When B31 NiSi is calculated with PET-OMAD-S (machine-learned potential) (remark: without LO-TO splitting), the maximum zone-center phonon frequency (no LO-TO splitting) is 409 cm⁻¹. In experiments on NiSi (Pnma), the highest zone-centre phonon is 398 cm⁻¹ (film, Raman scattering at room temperature).
When a sheet of AuAlSe2 (+0.75% biaxial strain in its plane) is calculated with MACE-MPA-0 (machine-learned potential) (remark: doubtful: it relaxed to a cell whose proportions differ from the given one's by over 8%; without LO-TO splitting), the maximum zone-center phonon frequency (no LO-TO splitting) is 349 cm⁻¹.
We ran PET-OMAD-S (machine-learned potential) on InSc<sub>2</sub>N<sub>3</sub> (Immm, orthorhombic) (remark: without LO-TO splitting) and found that its maximum zone-center phonon frequency (no LO-TO splitting) is 543 cm⁻¹.
We ran MACE-MPA-0+D3(BJ) (machine-learned potential) on 3R-MoSSe (R3m, rhombohedral) (-3% biaxial strain in the (0001) plane) (remark: without LO-TO splitting) and found that its maximum zone-center phonon frequency (no LO-TO splitting) is 445 cm⁻¹. Measurements on MoSSe (Janus 2H-type monolayer, P3m1) find a highest zone-centre phonon of 441 cm⁻¹ (monolayer, 298 K, Raman).
We ran GFN1-xTB (tight binding) on lonsdaleite Ge (remark: without LO-TO splitting) and found that its maximum zone-center phonon frequency (no LO-TO splitting) is 230 cm⁻¹. In the lab, it shows a highest zone-centre phonon of 299 cm⁻¹ (4-layer polytype, powder, Raman).
We ran PET-MAD-S 1.6 (machine-learned potential) on Mg<sub>5</sub>ZnP<sub>2</sub>BiAs (Amm2, orthorhombic) (remark: without LO-TO splitting) and found that its maximum zone-center phonon frequency (no LO-TO splitting) is 403 cm⁻¹.
When Cs<sub>4</sub>RbF<sub>3</sub>Br<sub>2</sub> (P4/mmm, tetragonal) is calculated with PET-MAD-S 1.6+D3(BJ) (machine-learned potential) (remark: without LO-TO splitting), the maximum zone-center phonon frequency (no LO-TO splitting) is 210 cm⁻¹.
When NbC (P6<sub>3</sub>/mmc, hexagonal) is calculated with DFT (PBEsol) (remark: without LO-TO splitting), the maximum zone-center phonon frequency (no LO-TO splitting) is 687 cm⁻¹.